| Compound | Space group | System | Theory | Remark | Result | experimental value |
|---|---|---|---|---|---|---|
| Mo3AsP2 | R32, rhombohedral | - | SevenNet-l3i5 (machine-learned potential) | - | volume per atom 15.2 Å^3/atom | - |
| WSSe | Pmma, orthorhombic | - | r2SCAN0+SOC | - | theoretical largest spacing between adjacent energy levels near the Fermi level 2.025 eV; theoretical gap between the highest occupied and lowest unoccupied levels 2.025 eV | WSSe (P3m1): optical gap 1.84 eV (film, 1 layer, photoluminescence band centre) |
| SrAu2Ag2 | I4/mmm, tetragonal | - | r2SCAN meta-GGA | - | volume per atom 22.7 Å^3/atom | - |
| Mg3Zn4O7 | Imm2 | N substituting for O (site 4 of 4), 1 in 14 | DD-r2SCANH | doubtful | theoretical largest spacing between adjacent energy levels near the Fermi level 3.403 eV | - |
| Co4ZrNbGe4 | Cmmm, orthorhombic | - | SOGGA | - | DOS within ~0.4 eV of EF 0.709 states/eV per atom; mixing energy relative to Co2ZrGe2 and Co2NbGe2 in the I4/mmm structure 0.750 meV per atom | - |
| Au4Cu3Zn | C2/m | Pd substituting for Cu (next to 8 Au and 4 Zn), 1 in 12 | DFT (PBEsol) | - | DOS within ~0.4 eV of EF 0.315 states/eV per atom | - |
| Pt3Bi4Te2 | P31m | - | DFT (PBEsol) | - | volume per atom 25.9 Å^3/atom | - |
| Cd5Zn3SSe7 | R3m, rhombohedral | V_{Zn}[0] center (site 3 of 3), 48 atoms per supercell, pure elements as reference | r2SCAN meta-GGA | - | ΔEf 3.84 eV | - |
| Ni3Al2ZnGa | C2/m, monoclinic | - | r2SCAN meta-GGA | - | DOS within ~0.4 eV of EF 0.468 states/eV per atom; mixing energy relative to Ni3Zn3Ga and Ni3Al3Ga in the R-3m structure 5.316 meV per atom | - |
| YNi2Zn3 | P6/mmm, hexagonal | V_{Y}[0] center, periodic cell with 36 atoms | HSE06 hybrid DFT | - | DOS within ~0.4 eV of EF 0.427 states/eV per atom | - |
| barium metatitanate | C222_1, orthorhombic | - | HSE06 hybrid DFT | - | theoretical largest spacing between adjacent energy levels near the Fermi level 3.561 eV; theoretical gap between the highest occupied and lowest unoccupied levels 3.561 eV | BaTiO3 (P4mm): band gap 3.3 eV (n-type) |
| kononovite (NaMgSO4F) | - | - | DFT-LDA | - | theoretical largest spacing between adjacent energy levels near the Fermi level 5.771 eV; theoretical gap between the highest occupied and lowest unoccupied levels 5.771 eV | - |
| YFe6Ga6 | Immm, orthorhombic | Y_{Fe}[0] center (site 2 of 2), 26 atoms per supercell, pure elements as reference | DFT (PBEsol) | - | ΔEf 2.63 eV | - |
| Sr3Ag | R-3c, rhombohedral | - | MACE-MPA-0 (machine-learned potential) | - | volume per atom 47.1 Å^3/atom | - |
| Nb3Pd2 | I4/mmm | (101) surface, 8.3 Å film | HISS | - | theoretical electronic band gap 0.00 eV | - |
| Ti2W2N3 | I4/mmm, tetragonal | P_{N} center (next to 4 Ti and 2 W), 1-in-15 replacement | DFT (PBEsol) | - | energy of substitution 4.24 eV | - |
| Mn2GeI6 | P-31m, trigonal | atomically thin sheet, 2-layer stack | r2SCAN+rVV10 | not the ground state | cleavage energy 0.22 J m-2 | - |
| ZnSnSb2 | I-42d | - | r2SCAN meta-GGA | - | E_f -0.11 eV/atom | - |
| AgInTeSe | I212121 | - | SOGGA | - | volume per atom 29.7 Å^3/atom | - |
| SrRhNiSb2 | P4/nmm, tetragonal | - | MACE-MPA-0 (machine-learned potential) | - | K0 76 GPa | - |
| SrTi3O7 | P2_1/m, monoclinic | - | r2SCAN meta-GGA | - | onset of the high-absorption region (α ≥ 10/μm) 3.790 eV; reflectance R at λ = 589 nm 16.75 %; RI at 589 nm 2.385; optical constant k at λ = 589 nm 0.000; RI at 193 nm 2.042 | - |
| FeRhNi2 | P4/mmm, tetragonal | - | AM05 | - | DOS within ~0.4 eV of EF 1.029 states/eV per atom; spin polarisation in the vicinity of the Fermi level -13.91 %; maximum spin magnetic moment on a single atom 2.904 Bohr magnetons | - |
| magnesium germanium nitride | I-42d, tetragonal | (110) face, t_film = 8.3 Å | rev-vdW-DF2 | - | electron affinity (EA) 3.75 eV | - |
| CoAlF6 | R-3, rhombohedral | Hg_{Al} center, 1-in-4 replacement | r2SCAN+rVV10 | doubtful: the run may have ended in a false, metastable or unconverged electronic or spin state | DOS within ~0.4 eV of EF 0.274 states/eV per atom; spin polarisation in the vicinity of the Fermi level -58.72 %; maximum spin magnetic moment on a single atom 3.328 Bohr magnetons | - |